{"compound": "tetragonal AuH4WNTe4", "space_group": "I-4", "method": "LDA", "theoretical band gap [eV]": 0.46}
{"compound": "monoclinic MnCoPd2Ni2", "space_group": "P2/m", "method": "PBEsol", "density [g/cm³]": 10.01, "mean distance to the nearest neighbour [Å]": 2.523, "lattice constant a [Å]": 4.399, "lattice constant b [Å]": 2.651, "lattice constant c [Å]": 6.327, "β of the conventional cell [°]": 93.14}
{"compound": "trigonal Fe2Si", "space_group": "P-3m1", "system": "NM calculation", "method": "OFR2", "remark": "doubtful: it includes the strain energy of another functional's geometry", "energy relative to the ferromagnetic start [meV per Fe atom]": 268.8}
{"compound": "rhombohedral Co4PtRh3", "space_group": "R3m", "system": "at a pressure of 5 GPa", "method": "r2SCAN", "volume [Å³ per atom]": 12.5}
{"compound": "monoclinic Zr3Ti5Si8", "space_group": "Pm", "method": "SCAN", "remark": "doubtful: it includes the strain energy of another functional's geometry", "formation energy [eV per atom]": -0.82}
{"compound": "tetragonal NbIrCoAl", "space_group": "P42/mmc", "method": "SCAN", "density of states within about 0.2 eV of the Fermi level [states/eV per atom]": 0.277, "spin polarisation near the Fermi level [%]": 58.24, "largest spin moment on one atom [μB]": 1.699}
{"compound": "hexagonal Hf6NiBi2", "space_group": "P-62m", "method": "PBEsol", "density of states within about 0.2 eV of the Fermi level [states/eV per atom]": 0.600}
{"compound": "TaAg2Al5", "space_group": "I4/mmm", "method": "PET-OMat-S (machine-learned potential)", "volume [Å³ per atom]": 16.6}
{"compound": "beta-Ga2Se3", "space_group": "Cc", "method": "r2SCAN", "electron effective mass [electron masses]": 0.18}
{"compound": "rhombohedral Al5P4Sb", "space_group": "R3m", "method": "PBEsol", "volume [Å³ per atom]": 22.0}
{"compound": "orthorhombic Pb2Ti2O5", "space_group": "Pmmm", "method": "PBEsol", "density of states within about 0.2 eV of the Fermi level [states/eV per atom]": 0.304}
{"compound": "Co2Ga2Ge", "space_group": "P-3m1", "system": "-1% biaxial strain in the (0001) plane", "method": "BLYP", "density of states within about 0.2 eV of the Fermi level [states/eV per atom]": 0.617}
{"compound": "Nb5Pb", "space_group": "Cmmm", "method": "AM05", "density of states within about 0.2 eV of the Fermi level [states/eV per atom]": 0.856}
{"compound": "orthorhombic TiMoPdSi3", "space_group": "Amm2", "method": "MACE-MPA-0 (machine-learned potential)", "bulk modulus [GPa]": 141}
{"compound": "hexagonal La6ZnCuAl6Si4", "space_group": "P-62m", "method": "PET-MAD-S 1.6 (machine-learned potential)", "remark": "without LO-TO splitting", "highest zone-center phonon [cm⁻¹]": 274}
{"compound": "orthorhombic Ca2CdSb2", "space_group": "Cmc21", "method": "LDA", "remark": "doubtful: it includes the strain energy of another functional's geometry", "formation energy [eV per atom]": -0.83}
{"compound": "trigonal TlGaSTe", "space_group": "P3m1", "system": "under biaxial strain of +2% in the (0001) plane", "method": "rev-vdW-DF2", "theoretical band gap [eV]": 0.00}
{"compound": "Na2LaReN4", "space_group": "I-4", "method": "PET-OMat-S (machine-learned potential)", "remark": "without LO-TO splitting", "highest zone-center phonon [cm⁻¹]": 920}
{"compound": "tetragonal Ba2TiSnO6", "space_group": "P4/mmm", "method": "HSE06", "theoretical smallest direct gap [eV]": 4.484}
{"compound": "Zr2N2Te", "space_group": "Immm", "system": "+3% biaxial strain in the (001) plane, other dimensions held", "method": "r2SCANh", "theoretical band gap [eV]": 0.91}
{"compound": "tetragonal Y2SeO6", "space_group": "I-42m", "system": "under biaxial strain of -2% in the (110) plane", "method": "r2SCAN", "electron effective mass [electron masses]": 0.73}
{"compound": "tetragonal Au4Cu3Li", "space_group": "I4/mmm", "method": "LDA", "remark": "doubtful: it includes the strain energy of another functional's geometry", "formation energy [eV per atom]": -0.19}
{"compound": "rhombohedral Li2AgAsI6", "space_group": "R-3", "method": "GLLB-SC", "theoretical band gap [eV]": 2.77}
{"compound": "tetragonal Co2PtCu", "space_group": "P4mm", "method": "EAM (force field)", "bulk modulus [GPa]": 173}
{"compound": "orthorhombic PdFe5B2", "space_group": "Immm", "system": "ferromagnetic configuration", "method": "r2SCAN", "density of states within about 0.4 eV of the Fermi level [states/eV per atom]": 0.587, "spin polarisation near the Fermi level [%]": -40.35, "largest spin moment on one atom [μB]": 2.723}
{"compound": "Mn2PdAuSb2", "space_group": "P-4m2", "method": "mBEEF", "volume [Å³ per atom]": 20.4}
{"compound": "tetragonal Co2FeSi", "space_group": "P42/mmc", "measured": "Co2FeSi (Fm-3m): formation enthalpy = -154 kJ/mol (powder, 298 K, high-temperature direct synthesis calorimetry)", "method": "optB88-vdW", "remark": "doubtful: it includes the strain energy of another functional's geometry", "formation energy [eV per atom]": -0.23}
{"compound": "tetragonal AgCuAl2S4", "space_group": "I-42m", "system": "under biaxial strain of +1.5% in the (001) plane", "method": "HSE06", "theoretical smallest direct gap [eV]": 2.515, "hole mass (harmonic mean over directions) [m_e]": 0.646, "energy relative to the unstrained cell [meV/atom]": 2.369, "mean in-plane stress, positive in tension [GPa]": 1.321}
{"compound": "Ti3V3C4", "space_group": "P3m1", "method": "LDA", "theoretical band gap [eV]": 0.00}
{"compound": "orthorhombic TaV2Si6", "space_group": "C222", "system": "at a pressure of 7.5 GPa", "method": "r2SCAN", "lattice constant a [Å]": 4.591, "lattice constant b [Å]": 7.884, "lattice constant c [Å]": 6.338, "density [g/cm³]": 6.534, "mean distance to the nearest neighbour [Å]": 2.461, "shortest distance from Ta to its first shell of neighbours [Å]": 2.557}
{"compound": "rhombohedral InGa2BP4", "space_group": "R3m", "method": "MS1", "theoretical smallest direct gap [eV]": 0.697}
{"compound": "orthorhombic MnPdPtNi", "space_group": "Pmmm", "method": "PBEsol", "mean Fermi velocity [10⁵ m/s]": 3.142, "largest spin moment on one atom [μB]": 3.489}